Simulation summary

CdZnSeTe (R3m), +2.4% biaxial strain in the (10-10) plane / Stillinger-Weber (force field) (remark: without LO-TO splitting) / highest phonon wavenumber at q = 0 (without LO–TO splitting) 297 1/cm
MgB2TiO6 (R-3) / SevenNet-0 (machine-learned potential) / VRH shear modulus G 70.39 GPa / Young's modulus E in the Hill approximation 178.2 GPa / c11 291.9 GPa / c12 91.78 GPa / c13 63.67 GPa / c33 169.6 GPa
WMo₃Te₈ (Pmm2, No. 25), (010) biaxial strain, ε = -1% / r2SCAN+rVV10 / energy relative to the unstrained structure 2.618 meV per atom / average in-plane stress (tensile positive) -1.619 GPa
CdZn₄Se₅ (I4̄m2, No. 119), -0.8% strain applied along the [110] axis / PET-OMat-S (machine-learned potential) / average volume per atom 24.7 Å³ per atom
beta-indium monoselenide (P6₃/mmc, No. 194), (0001) biaxial strain, ε = -1.5% / PBE+D3(BJ) / calculated energy gap 0.62 eV [experimental value: InSe (P63/mmc): band gap = 1.34 eV (as the energy of the lowest free exciton, at 17 K, by optical absorption, on a single crystal)]
Fe₄RhCo₃ (P4/mmm, No. 123) / PBE / magnetic moment per atom 2.21 Bohr magnetons per atom
VAl3 (I4/mmm), on the lattice of NbAl3 / PBEsol / density of states within about 0.2 eV of the Fermi energy 0.240 states/eV per atom / average Fermi velocity 2.064 10⁵ m/s
cubic CaTiO3 (Pm-3m) / GW (G0W0@PBE) / calculated minimum direct energy gap 3.895 eV [experimental value: CaTiO3 (orthorhombic perovskite, Pnma): smallest direct gap = 3.5 eV (Gamma-Gamma, approximate)]
Mo2SeTe3 (P3m1) / PBE+D3(BJ) / lattice parameter a 3.440 Å / lattice parameter c 13.45 Å / D_calc 7.874 g/cm³ / ⟨dNN⟩ 2.657 Å
TaMo₃S₈ (Imm2, No. 44), (010) biaxial strain, ε = +4.5% / LDA / average volume per atom 18.4 Å³ per atom
W₃MoS₈ (Imm2, No. 44), -3% strain applied along the [100] axis / PBE+D3(BJ) / distance from tungsten to the furthest atom in its first coordination sphere 2.415 Å / mean transverse normal strain 0.487 %
ScGaSi2O7 (C2) / PBE / calculated minimum direct energy gap 4.189 eV
baddeleyite titanium dioxide, +4.5% shear deformation between [001] and [010] / PBEsol / calculated energy gap 2.27 eV [experimental value: unstrained TiO2 (anatase, I41/amd): band gap = 3.2 eV]
HfSnS₄ (P3̄m1, No. 164), +0.8% strain applied along the [112̄0] axis / HSE06@PBE / calculated energy gap 1.92 eV
spinel cobalt rhodite, (001) biaxial strain, ε = +2% / r2SCAN / D_calc 6.990 g/cm³ / ⟨dNN⟩ 2.008 Å / minimum first-shell coordination distance d_min of O 1.991 Å / distance from oxygen to the furthest atom in its first coordination sphere 2.067 Å / ε⊥ (normal to the (001) plane) -2.369 %
RuNiAl₂ (P4/mmm, No. 123), (001) biaxial strain, ε = -1.6% / PBEsol / density of states within about 0.2 eV of the Fermi energy 0.355 states/eV per atom / average Fermi velocity 5.302 10⁵ m/s / energy relative to the unstrained structure 6.913 meV per atom / average in-plane stress (tensile positive) -5.784 GPa